Calculated properties

GLLB-SC run on cubic aluminum nitride in F-43m, #216, +1.5% equibiaxial strain in (111) finished: calculated smallest direct gap = 5.987 eV; vs observed: AlN (F-43m): smallest direct gap 5.93 eV (film, spectroscopic ellipsometry)
LDA run on FeCo2Ni in C2/m finished: net moment = 1.60 μB/atom
PBE run on ordered In0.5Ga0.5Te, atomically thin sheet finished: ionization energy = 5.34 eV
PBEsol run on orthorhombic TiW2CN2 in Amm2, #38 finished: energy of formation = -0.67 eV/atom